PrZr3F15 [R3m] / HSE06 hybrid DFT (remark: 4f levels left out) / theoretical Eg (direct): 8.35 eV
Au₄La [I4/mmm, tetragonal] / r2SCAN meta-GGA / abs. cross section per particle volume (small sphere in water, 400–700 nm): 26 μm²/μm³ / abs. cross section per particle volume (small sphere in water, 700–1350 nm): 5.6 μm²/μm³
SnK₂Te₃ [Cmce, orthorhombic] / HSE06 hybrid DFT / theoretical bandgap energy: 1.64 eV
SmSrTlBr₆ [P3̄1c, trigonal] / r²SCAN+rVV10 / volume: 37.8 Å3/atom
AgP₂ [P2₁/c, monoclinic] / r2SCAN meta-GGA / volume: 18.9 Å3/atom; vs observed: volume = 18.76 Å³/atom (diffraction)
V₂Te₉ [C2/c, monoclinic] / r²SCAN+rVV10 / m*h (∥ [101]): 3.6 m_e / m*h (15° off [101̄]): 6.0 m_e / m*h,b: 21 m_e
GdTl₂NaF₆ [I4/m, tetragonal] / r2SCAN meta-GGA / 6s-projected electron count per Tl site in the occupied bands: 1.9 / mean energy of the filled thallium 6s states measured from the valence band edge: -1.84 eV / 6p-projected electron count per Tl site in the occupied bands: 0.4 / mean energy of the filled thallium 6p states measured from the valence band edge: -2.41 eV / 5d-projected electron count per Gd site in the occupied bands: 1.0 / mean energy of the filled gadolinium 5d states measured from the valence band edge: -2.90 eV
Au₃RhBa₇ [Cm, monoclinic] / r2SCAN meta-GGA / Rh-site Vzz: 4.41 ×10²¹ V/m² / asymmetry parameter η of the Rh EFG tensor: 0.55